- half-Heusler VRuSb (space group F-43m): HSE06+SOC calculated band gap 1.05 eV
- trigonal Ba2 S6 Ti1 V1 (space group P-3m1), (11-20)-plane biaxial strain: +1.5%, cell clamped out of plane: CHGNet 0.3.0 (machine-learned potential) energy relative to the unstrained cell 2.536 meV/atom, mean in-plane stress, positive in tension 1.118 GPa
- monoclinic Li4 Na2 O7 V2 (space group C2): PBE+U largest spin moment on one atom 1.010 μB
- Cr2MnP3 (space group Pm): GGA-PBE energy of formation -0.56 eV/atom
- trigonal C3 Ge2 Pb1 (space group P3m1): PET-OMat-S (machine-learned potential) lowest optical phonon at the zone centre (negative if imaginary) 77.53 cm⁻¹
- tetragonal F2 S1 Ta1 (space group P4/mmm): PET-MAD-S 1.6 (machine-learned potential) bulk modulus 111 GPa
- LiSbS2 (space group P4/mmm), at 4 GPa: GGA-PBEsol volume 18.5 Å³/atom
- monoclinic Ge3 Si7 (space group Cm), biaxially strained by -2% in the (100) plane: PBE0@PBE calculated smallest direct gap 2.019 eV
- rhombohedral O3 Pb1 Sn1 (space group R3c): GGA-PBE volume 14.2 Å³/atom; vs experiment: O3 Pb1 Sn1 (Fd-3m): volume = 15.39 Å³/atom (diffraction)
- W2MoTaSe8 (space group P3m1), at 4 GPa: GFN1-xTB (tight binding) density of states within about 0.4 eV of the Fermi level 0.286 states/eV per atom
- orthorhombic Ge3 O8 Zr1 (space group Cmmm): MACE-MPA-0 (machine-learned potential) volume 10.6 Å³/atom
- tetragonal Ca1 H1 Mg1 N1 (space group I-4m2): GGA-PBE mean electron mass 0.42 m_e